{"compound": "VMo2TaS8", "space_group": "Pmm2", "system": "Bi at the Mo position (Bi_Mo) (site 2 of 2), 1-in-4 replacement", "method": "DFT-LDA", "remark": "doubtful: it includes the strain energy of another functional's geometry", "energy of substitution [eV]": 5.64}
{"compound": "UNi4In", "space_group": "F-43m", "method": "OFR2", "average DOS within approximately ±0.4 eV of the Fermi level [states/eV per atom]": 1.387}
{"compound": "WSe2", "system": "Sc substituting for W in a sheet, 25% Sc", "method": "HSE06 hybrid DFT", "remark": "doubtful", "workfunction [eV]": 5.55}
{"compound": "WAs2", "space_group": "C2/m", "system": "Zn substituting for W, 1 in 12", "method": "HSE06 hybrid DFT", "average DOS within approximately ±0.4 eV of the Fermi level [states/eV per atom]": 0.292}
{"compound": "ordered Mg0.25Zn0.75S", "space_group": "I-42m", "system": "Au at the Mg position (AuMg), 1-in-4 replacement", "method": "r2SCAN meta-GGA", "theoretical largest energy gap near the Fermi level [eV]": 2.192, "theoretical energy of the lowest unoccupied state relative to the highest occupied state [eV]": 0.000, "observed": "Mg0.25Zn0.75S (alloy, P63mc): band gap = 3.95 eV (film, 300 K, optical transmission)"}
{"compound": "MgLaPtGe2", "space_group": "I-4m2", "system": "neutral vacancy on the La sublattice (VLa), calculated in a cell of 25 atoms", "method": "DFT (PBEsol)", "average DOS within approximately ±0.4 eV of the Fermi level [states/eV per atom]": 0.323}
{"compound": "InS (indium monosulfide)", "space_group": "Pnnm", "method": "HISS", "theoretical largest energy gap near the Fermi level [eV]": 3.062, "theoretical energy of the lowest unoccupied state relative to the highest occupied state [eV]": 3.062, "observed": "band gap = 1.9 eV (orthorhombic)"}
{"compound": "ω-titanium", "system": "substitutional Si dopant (SiTi) (11-fold site), 1-in-36 replacement", "method": "HSE06 hybrid DFT", "energy of substitution [eV]": -1.11}
{"compound": "Li3Hg2In3Se6S2", "space_group": "P1", "method": "r2SCAN meta-GGA", "bulk elastic modulus [GPa]": 39}
{"compound": "2H-SnS2", "space_group": "P-3m1", "system": "Cd substituting for Sn, 1 in 9", "method": "r²SCAN+rVV10", "lattice parameter a [angstrom]": 3.678, "unit-cell edge length c [angstrom]": 5.741, "average distance from the impurity site to the 6 nearest atoms [angstrom]": 2.639, "volume change per atom [%]": -2.841}
{"compound": "SrCa2Te3", "space_group": "Immm", "method": "r2SCAN meta-GGA", "theoretical band gap [eV]": 2.02}
{"compound": "Co8Ga7Ni", "space_group": "I4/mmm", "system": "dopants close together", "method": "r2SCAN meta-GGA", "average DOS within approximately ±0.4 eV of the Fermi level [states/eV per atom]": 0.607, "electron spin polarization in an energy window around EF [%]": -11.07, "net spin magnetic moment per cell [μ_B]": 11.89, "largest atomic spin magnetic moment [μ_B]": 1.141}